Compound	Space group	Case	Functional	Remark	Result	expt.
AlB2-type MgB2	-	-	DFT (r2SCAN)	-	DOS within ~0.4 eV of EF 0.213 states/eV per atom; intraband plasma frequency ωp (isotropic average) 7.088 eV; ab-plane unscreened plasma frequency 7.254 eV; ωp ∥ c 6.743 eV; mean ρ0 × λ over crystal directions 9.312 10⁻¹⁶ Ω m²; ρ0λ within the basal plane 8.634 10⁻¹⁶ Ω m²	plasma energy = 6.3 eV (roughly, along c, from the spectral weight below 1.7 eV, at room temperature, by ellipsometry and reflectivity, on a single crystal), plasma energy = 6.3 eV (in the basal plane, 295 K, ellipsometry and reflectivity)
Sn2Si3C4Ge	P3m1, no. 156	under uniaxial strain of -0.5% in the [11-20] direction	LAK	-	DOS within ~0.2 eV of EF 0.083 states/eV per atom	-
Na2InGaS4	I-42m, no. 121	-	DFT (LDA)	-	mean atomic volume 23.6 Å3/atom	-
NbCdGa2	P4/mmm	-	DFT (PBEsol)	-	wavenumber of the lowest-lying optical phonon at the Brillouin zone centre (negative if imaginary) 124.7 cm⁻¹	-
Mg2Ga	P4/nmm	-	vdW-DF3-opt2	-	formation energy per atom -0.12 eV per atom	Mg2Ga (P-62c): formation enthalpy = -35.1 kJ/mol, or -0.12126 eV/atom (referred to solid Mg and solid Ga)
Ge2BiSbTe5	Cm	-	PET-OMat-S (machine-learned potential)	-	mean atomic volume 33.3 Å3/atom	-
Ti3Pb	Cmcm, no. 63	-	hybrid DFT (HSE06)	-	formation energy per atom -0.09 eV per atom	-
YRu2GeSi	I4mm, no. 107	-	optB86b-vdW	doubtful: the average over energy may be far from the value at the Fermi level itself, and can even change the other way	DOS within ~0.2 eV of EF 0.540 states/eV per atom	-
Heusler FeCo2In	Fm-3m, no. 225	-	DFT (r2SCAN)	-	DOS within ~0.2 eV of EF 0.677 states/eV per atom; average vF 3.595 10⁵ m/s; spin polarization ratio near the Fermi energy -50.44 %; maximum local spin moment 3.066 μB	-
BeZnSe2	P-4m2, no. 115	under uniaxial strain of -2% in the [001] direction	B1WC	-	computed direct gap Eg,dir 3.421 eV	-
Ga3Al2N4P	Cm, no. 8	-	HISS	-	electron band mass 0.26 mₑ	-
MgCdSeS	Pmm2, no. 25	(001) biaxial strain, ε = -1.5%	hybrid DFT (HSE06)	-	lattice parameter a 3.807 Å; lattice parameter b 5.368 Å; unit cell dimension c 7.838 Å; mass per unit volume 5.136 g/cc; mean nearest-neighbour distance 2.671 Å; minimum distance from Se to its nearest neighbors 2.662 Å	-
PdSe2F	C2221	-	MS-PBEl	-	mean atomic volume 19.3 Å3/atom	-
CdB2SiO6	R-3, no. 148	-	DFT (r2SCAN)	-	mass per unit volume 4.694 g/cc; mean nearest-neighbour distance 1.511 Å; lattice parameter a 4.603 Å; unit cell dimension c 14.93 Å; mean bond length between the Si site and its 6 nearest neighbours 1.787 Å	-
CaNbOsGa	F-43m	-	MN15-L	doubtful	directional harmonic mean hole mass ⟨1/mh*⟩⁻¹ 0.770 mₑ	-
In4AlSb5	R3m	-	DFT (PBEsol)	-	C44 19.40 GPa; isotropic Poisson ratio (VRH) 0.289; theoretical Vickers hardness (Hv, empirical model) 3.289 GPa; isotropic aggregate VP 3.678 km s⁻¹; speed of sound (shear waves, polycrystal) 2.003 km s⁻¹; elastic Debye temperature θD 206.4 K	-
white tin (Sn)	-	(100) biaxial strain, ε = -0.8%	GFN1-xTB (tight binding)	doubtful	strain energy -96.15 meV/atom; ⟨σ∥⟩ (tension positive) 3.008 GPa	-
ordered Mg0.75Zn0.25Se	Amm2, no. 38	(010) biaxial strain, ε = +2%	DD-r2SCANH	-	computed band gap 3.80 eV	-
PtPO2F6	Cmmm	-	HSE06+D3(BJ)	-	total magnetic moment per atom 0.10 Bohr magnetons per atom	-
ordered AlP0.8As0.2	Imm2, no. 44	-	GFN1-xTB (tight binding)	-	mean atomic volume 21.5 Å3/atom	-
TiCo4Ag3	I4/mmm, no. 139	-	DFT (r2SCAN)	doubtful	speed of sound (shear waves, polycrystal) 2.519 km s⁻¹; elastic Debye temperature θD 348.0 K	-
InGaAl3Sb5	Imm2, no. 44	-	hybrid DFT (HSE06)	-	wavenumber of the lowest-lying optical phonon at the Brillouin zone centre (negative if imaginary) 42.69 cm⁻¹	-
Sr2Cu2CdO2Se2	I4/mmm, no. 139	-	hybrid DFT (HSE06)	-	formation energy per atom -1.42 eV per atom	-
15R-ZnS	R3m, no. 160	under uniaxial strain of +2.4% in the [11-20] direction	DFT (r2SCAN)	-	wavenumber of the lowest-lying optical phonon at the Brillouin zone centre (negative if imaginary) 48.81 cm⁻¹; direction-averaged optical dielectric constant 5.395; directionally averaged long-wavelength refractive index 2.323	unstrained ZnS (phase not stated): refractive index = 2.37 (single value); unstrained ZnS (zinc blende, F-43m): electronic permittivity = 5.1
TaNi5	F-43m, no. 216	under uniaxial strain of +1.2% in the [111] direction	DFT (PBEsol)	without LO-TO splitting	highest-frequency Γ mode without LO–TO splitting 463 cm⁻¹	-
L12 TaAl3	-	-	DFT (PBEsol)	-	DOS within ~0.2 eV of EF 0.547 states/eV per atom; average vF 5.698 10⁵ m/s; intraband plasma frequency ωp (isotropic average) 6.224 eV; mean ρ0 × λ over crystal directions 8.726 10⁻¹⁶ Ω m²	-
MgTi2Sn	P4/mmm, no. 123	using the MgSc2Sn cell parameters	DFT (r2SCAN)	doubtful: the run may have ended in a false, metastable or unconverged electronic or spin state	DOS within ~0.2 eV of EF 1.154 states/eV per atom; average vF 2.567 10⁵ m/s; maximum local spin moment 0.015 μB	-
IrB	Pnma, no. 62	-	DFT (PBEsol)	-	mean atomic volume 11.1 Å3/atom	-
stannite Cu2HgSnSe4	-	-	DFT (PBEsol)	-	computed band gap 0.00 eV	band gap = 0.17 eV (tetragonal)
MgZnSe2	P3m1	-	PBE0	-	computed band gap 3.35 eV	-
Ba2AlInO5	Fmm2	-	DD-RSH-CAM	-	computed band gap 4.68 eV	-
ZnPt2In	Pmm2, no. 25	(010) biaxial strain, ε = +0.5%	DFT (PBEsol)	-	wavenumber of the lowest-lying optical phonon at the Brillouin zone centre (negative if imaginary) 51.78 cm⁻¹	-